## La₄Ga₃Sn [Pmm2], Ge_Ga defect (site 1 of 3), substituted fraction x = 1/12
hybrid DFT (HSE06) results
density of states within about 0.4 eV of the Fermi energy: 0.696 states/eV per atom

## TaNb₂C₂ [R-3m], (11-20) surface plane, 6.3 Å slab
hybrid DFT (HSE06) results
density of states within about 0.2 eV of the Fermi energy: 0.501 states/eV per atom

## Ga₂AlB₅N₈ [R3m], C_N defect (site 6 of 8), dopant: C, 3.12%
hybrid DFT (HSE06) results
remark: doubtful
total magnetic moment per cell: 1 μB

## La₄PtPd₃ [Pmm2]
DFT (r2SCAN) results
a: 3.979 Å
cell length b: 4.601 Å
lattice parameter c: 11.15 Å

## Rb2LiVCl6 [R-3m]
DFT (r2SCAN) results
remark: doubtful
density of states within about 0.4 eV of the Fermi energy: 0.200 states/eV per atom

## GaAl₂N₂P [P3m1]
MS2 results
enthalpy of formation: -0.76 eV/atom

## FeCoPt₂ [I4/mmm], (100) surface plane, 3.8 Å slab
hybrid DFT (HSE06) results
workfunction: 4.99 eV

## CaYO₂Cl [C2/m], (010) surface plane, 7.9 Å slab
TM results
ionisation energy: 5.22 eV

## MgYSn₂ [I-42m], V_Mg⁰ defect, 32-atom supercell
DFT (r2SCAN) results
mean outward NN displacement Δr around the defect: -0.034 Å
max. displacement of host atoms: 0.110 Å

## As (arsenic) [P-3m1], 2D slab, 2-layer
HSE06+D3(BJ) results
calculated lowest direct band-gap energy E_dir: 2.286 eV
experiment: bulk As (orthorhombic, Cmce): band gap = 0.3 eV (approximate, electrical gap, conductivity vs temperature)

## Ba₂In₂O₅ (barium indate) [Pmm2], Cd_In defect (6-fold site), dopant: Cd, 25%
hybrid DFT (HSE06) results
remark: doubtful: the k-mesh, or the interpolation on it, may be too coarse
calculated largest energy gap near the Fermi level: 0.758 eV
total magnetic moment per cell: 0.500 μB
maximum site-projected spin moment: 0.163 μB
experiment: Ba2In2O5 (Ima2): optical gap = 2.94 eV (at an unstated temperature, by diffuse reflectance spectroscopy, on a polycrystal)

## YSc₅Ga₂N₈ [Cm], V_Ga⁰ defect (5-fold site), relative to the pure elements, supercell of 48 atoms
MACE-MPA-0 (machine-learned potential) results
E_form: 2.73 eV

## ordered Al₂Ge₀.₅Si₀.₅O₅ [Amm2], N_O defect (site 4 of 6), substituted fraction x = 1/30
r²SCAN+D3(BJ) results
total magnetic moment per cell: 1 μB
maximum site-projected spin moment: 0.638 μB

## Sr₃GaO [Pm-3m]
BLYP results
density of states within about 0.4 eV of the Fermi energy: 0.711 states/eV per atom

## VPO5 [P4/nmm], sheet, 2 layers
rVV10 results
cleaving energy: 0.43 J m-2

## BaNb4O6 [P4/mmm], H substituting for O (6-fold site), 1 in 24
hybrid DFT (HSE06) results
density of states within about 0.4 eV of the Fermi energy: 0.149 states/eV per atom

## SrH₂S₂ [P-3m1], 2D slab, 2-layer
HSE06+D3 results
calculated lowest direct band-gap energy E_dir: 4.863 eV
hole conductivity effective mass (directional harmonic mean): 0.814 m₀

## Na2Ga2O2SSe [Pm], Pb substituting for Na (4-fold site), 1 in 8
DFT (PBEsol) results
total magnetic moment per cell: 0.993 μB
maximum site-projected spin moment: 0.228 μB

## V₃Fe₄Ga [Pmmm]
DFT (r2SCAN) results
remark: doubtful
enthalpy of formation: -0.06 eV/atom

## Ru₂NiCu [P4/mmm], Fe_Cu defect, substituted fraction x = 1/9
WC results
remark: doubtful: it includes the strain energy of another functional's geometry
substitution energy: -0.52 eV

## SrMg₂Rh₂ [I4/mmm], Al_Mg defect, substituted fraction x = 1/10
HISS results
density of states within about 0.4 eV of the Fermi energy: 0.271 states/eV per atom

## ZnGeSbAs [I2₁2₁2₁]
DFT (LDA) results
volume: 24.8 Å3/atom

## Sc₄Pt₂NiZn [R-3m], Ta_Sc defect (14-fold site), substituted fraction x = 1/16
HISS results
density of states within about 0.4 eV of the Fermi energy: 0.453 states/eV per atom

## ordered Rb₀.₅Li₀.₅Cl [P4/nmm]
r²SCAN+rVV10 results
enthalpy of formation: -2.21 eV/atom